DFT results

compound, symmetry, system, functional, remark, result, observed
VNiCuO₄, "Cmcm, No. 63", -, PBE+U, -, net magnetization 0.00 Bohr magnetons per atom, -
In₂Ag, "I4/mmm, No. 139", at p = 2 GPa, WC, -, DOS within ~0.2 eV of EF 0.426 states/eV per atom; Fermi-surface average of vF 11.60 10⁵ m/s, -
In₃TiO₆, "R3, No. 146", uniaxially strained by +1.2% along [112̄0], DFT-PBEsol, -, mean strain normal to the load axis -0.461 %, -
Ca₂SiO₄, "P6₃mc, No. 186", -, DFT (LDA), doubtful: it includes the strain energy of another functional's geometry, ΔE relative to Pnma 245.1 meV atom⁻¹, -
Y2C3, I-43d, +1.5% biaxial strain in the (001) plane, SevenNet-0 (machine-learned potential), -, cell volume per atom 14.4 Å^3/atom, -
Ni3Cu4, I4/mmm, at 12 GPa, DFT-PBEsol, -, lattice parameter along the a axis 2.442 Å; lattice constant c 24.17 Å; density 9.911 g/cc; mean distance to the closest neighbouring atom 2.423 Å; shortest bond length from Cu to its first coordination sphere 2.434 Å; distance from copper to the furthest atom in its first coordination sphere 2.474 Å, -
RhNi, R-3m, -, DFT-r2SCAN, -, net magnetization 0.77 Bohr magnetons per atom, -
Sr2TiRuO6, I4/m, -2.4% biaxial strain in the (100) plane, DFT-PBE, doubtful, net magnetization 0.20 Bohr magnetons per atom, -
BaSrMgTeO6, F-43m, -, HSE06@PBE, -, computed smallest valence-to-conduction band gap at the same k-point 4.034 eV, -
In₂GeSiO₇, "Cm, No. 8", -, HSE06@PBE, -, computed Eg 4.27 eV, -
BaAl2TiO6, R32, -, rigid-ion Morse (force field), without LO-TO splitting, maximum zone-center phonon frequency (no LO-TO splitting) 847 cm-1, -
HgVSc, "I4mm, No. 107", -, DFT-PBE, not the ground state, net magnetization 0.23 Bohr magnetons per atom, -
GaInPAs, "R3m, No. 160", under biaxial strain of +0.5% in the (0001) plane, DFT-PBEsol, doubtful: the gap is so narrow that the bands may be crossed or inverted, computed Eg 0.09 eV, -
In2GaSbAs2, P3m1, +1.6% uniaxial strain along [0001], DFT-PBE, -, DOS within ~0.2 eV of EF 0.078 states/eV per atom, -
Mg2SnGeN4, Pc, -0.75% biaxial strain in the (100) plane, PET-MAD-S 1.6+D3(BJ) (machine-learned potential), -, energy relative to the unstrained structure 1.473 meV atom⁻¹; direction-averaged in-plane stress σip (positive for tension) -2.418 GPa, -
BiCoS3, P4mm, -2% uniaxial strain along [001], PET-OMat-S (machine-learned potential), doubtful: it relaxed to a cell whose proportions differ from the given one's by over 8%, cell volume per atom 20.2 Å^3/atom, -
Ni₃Ti, "Pm3̄m, No. 221", in the TiPt₃ lattice, DFT (LDA), -, DOS within ~0.2 eV of EF 1.139 states/eV per atom; Fermi-surface average of vF 1.096 10⁵ m/s; highest spin magnetic moment among all atomic sites 0.000 μB, -
Ga₂Ag₂Se₃Te, "P3m1, No. 156", -, PBE+D3(BJ), without LO-TO splitting, maximum zone-center phonon frequency (no LO-TO splitting) 254 cm-1, -
MnBaSb₂, "I4/mmm, No. 139", at p = 1.5 GPa, DFT-PBE, -, relative volume change -3.636 %, -
HfTaC2, P4/mmm, -, DFT-PBE, without LO-TO splitting, maximum zone-center phonon frequency (no LO-TO splitting) 628 cm-1, -
GeZr₃O₈, "Pmmm, No. 47", -, DFT-r2SCAN, -, conduction-band effective mass 1.00 mₑ, -
Lu6Ni8Zn15, Fm-3m, -, DFT-PBE, -, cell volume per atom 15.9 Å^3/atom, -
Al₃Ga₂Sb₂As₃, "Cm, No. 8", -, DFT-PBE, -, E_form -0.30 eV/atom, -
3R-InAgO₂, -, -, vdW-DF-cx, -, cell volume per atom 15.1 Å^3/atom, volume 14.63 Å³/atom (diffraction)
GaAlPBi, "Ima2, No. 46", -, DFT (LDA), doubtful: it includes the strain energy of another functional's geometry, E_form -0.08 eV/atom, -
Al₄MoTi, "P2/c, No. 13", -, MACE-MPA-0 (machine-learned potential), -, E_form -0.31 eV/atom, -
PbFCl-type LaOI, -, -, DFT-r2SCAN, doubtful, conduction-band effective mass 1.13 mₑ, -
Ti₃SnPb₂O₉, "P3̄m1, No. 164", -, PBE+U, -, computed Eg 1.75 eV, -
TiGeSiO6, P2, -3.6% uniaxial strain along [001], mBJ, doubtful, harmonic average of the effective mass of holes over crystal directions 3.140 mₑ, -
hexagonal diamond Si, -, -, GW (G₀W₀@PBE), -, computed Eg 0.95 eV, "band gap 1.2 eV (4-layer polytype, optical transmission)"
NbLaBa₂O₆, "C2/m, No. 12", under biaxial strain of -1.2% in the (001) plane, DFT-r2SCAN, -, cell volume per atom 16.0 Å^3/atom, unstrained NbLaBa2O6 (C2/m): volume 16.10 Å³/atom (diffraction)
Zr3Fe6Sn2C, P-3m1, -, DFT-PBEsol, -, computed Eg 0.00 eV, -